First-principles data

InLi7 in P-1, triclinic
functional: GGA-PBEsol
mean atomic volume: 18.7 Å³ per atom

AgPdLa2O6 in R-3, rhombohedral
functional: r²SCAN
calculated E_gap: 0.00 eV

ScBaGeF in P4/nmm, tetragonal
functional: SevenNet-0 (machine-learned potential)
mean atomic volume: 25.2 Å³ per atom

Ga2Sc3In2P7 in I4mm, tetragonal
functional: GGA-PBEsol
heat of formation: -0.59 eV/atom

BaAu2 in P6/mmm
functional: LAK
calculated E_gap: 0.00 eV

SbGaSeTe2 in R3m, rhombohedral
functional: r2SCAN+rVV10
mean atomic volume: 28.3 Å³ per atom

Ca2Mg2SiGe in Pmn21
functional: HSE
relative energy vs. Pmc21 ordering: 0.078 meV atom⁻¹

CuPtBa2Sb2 in P-6m2, hexagonal, -3% biaxial strain in the (0001) plane
functional: r²SCAN
density of states within about 0.2 eV of the Fermi energy: 0.293 states/eV per atom
E(ε) − E(0): 28.57 meV atom⁻¹
average in-plane stress (σxx + σyy)/2 (tensile > 0): -5.430 GPa

PbY3C in Pm-3m, cubic, +0.8% biaxial strain in the (110) plane
functional: HSE
density of states within about 0.2 eV of the Fermi energy: 0.385 states/eV per atom

SnGe in C2/m, monoclinic, -0.8% biaxial strain in the (001) plane
functional: GGA-PBEsol
density of states within about 0.2 eV of the Fermi energy: 0.035 states/eV per atom
E(ε) − E(0): 1.201 meV atom⁻¹
average in-plane stress (σxx + σyy)/2 (tensile > 0): -0.791 GPa

Ca4Sn2S3O5 in Pm, +0.5% biaxial strain in the (001) plane
functional: HSE
calculated E_gap: 1.90 eV

Ga6InAs7 in R3m, rhombohedral
functional: PET-OMat-S (machine-learned potential)
lowest q = 0 optical phonon frequency ν_opt (minus sign if imaginary): 30.08 cm^-1

fluorite-type PbO2, at 4.5 GPa
functional: PET-OMAD-S (machine-learned potential)
mean atomic volume: 12.3 Å³ per atom
observed: PbO2 (P42/mnm) at ambient pressure: volume 13.88 Å³/atom (diffraction)

SrBa3Si2O8 in Amm2, orthorhombic
functional: GGA-PBEsol
mean atomic volume: 13.3 Å³ per atom

Zn3Fe3Mn2 in Pmmm, orthorhombic
functional: MACE-MPA-0 (machine-learned potential)
heat of formation: 0.05 eV/atom

AgY2Mg in Ima2, orthorhombic
functional: GGA-PBEsol
heat of formation: -0.11 eV/atom